First-principles data

With DFT-r2SCAN, we obtain for the (100) tetragonal La-Sc-Ga compound LaSc2Ga2 surface (space group I4/mmm, no. 139) (6.6 Å film) an electron work function of 3.2 eV. With DFT-r2SCAN, we obtain for the (100) tetragonal La-Pd-Ag compound LaPd5Ag2 surface (space group I4/mmm, no. 139) (4.2 Å film) an electron work function of 4.0 eV. With DFT-PBEsol, we obtain for a neutral In-on-P antisite (site 1 of 4) in monoclinic ordered In0.25Al0.75P (space group Pm, no. 6) (32-atom cell) a net magnetic moment of the simulation cell (spin only) of 1.919 μ_B and a largest local spin magnetic moment μ_spin of 0.220 μ_B. With DFT-r2SCAN, we obtain for the (11-20) surface of trigonal HgZn2Te3 (mercury zinc telluride) (space group P3m1, no. 156) (4.4 Å film) a mean distance to the closest neighbouring atom of 2.607 Å, a height difference between the highest and lowest nuclei in the film of 3.019 Å and a closest atom–atom distance of 2.568 Å. With DFT-PBEsol, we obtain for tetragonal Sr2Pd4SnSb3 (strontium palladium tin antimonide) (space group P-4m2, no. 115) an electronic density of states near the Fermi level (within about 0.4 eV) of 0.477 states/eV per atom. With DFT-r2SCAN, we obtain for the (001) scheelite LuPO4 surface (5.5 Å film) a conduction band minimum below the vacuum level of 2.1 eV. With DFT (LDA), we obtain for tetragonal NiHfP2 (nickel hafnium phosphide) (space group P4/nmm, no. 129) (remark: doubtful: the average over energy may be far from the value at the Fermi level itself, and can even change the other way) an electronic density of states near the Fermi level (within about 0.4 eV) of 0.505 states/eV per atom. Calculations on tetragonal Ba2SrInO (barium strontium indium oxide) (space group P4/mmm, no. 123) with r²SCAN+SOC yield an electronic density of states near the Fermi level (within about 0.4 eV) of 0.597 states/eV per atom. With PET-OMat-S (machine-learned potential), we obtain for tetragonal PtPd3La4Ge4N4 (space group I-42m, no. 121) a volume of 18 A^3/atom. Calculations on Re incorporated on the Al sublattice in AlNb2C MAX phase (1 in 8) with DFT-r2SCAN (remark: doubtful) yield a substitution energy E_sub of 2.0 eV. Calculations on the (101) tetragonal Sc-Ti-Ru compound ScTi2Ru3 surface (space group P4/mmm, no. 123) (11.7 Å film) with DFT-r2SCAN yield a specific surface energy of 2.7 J/m². With SevenNet-0 (machine-learned potential), we obtain for orthorhombic Ti-Ni compound TiNi (space group Cmcm, no. 63) a volume of 14 A^3/atom. Experiment gives TiNi (P21/m) a volume of 13.68 Å³/atom (diffraction).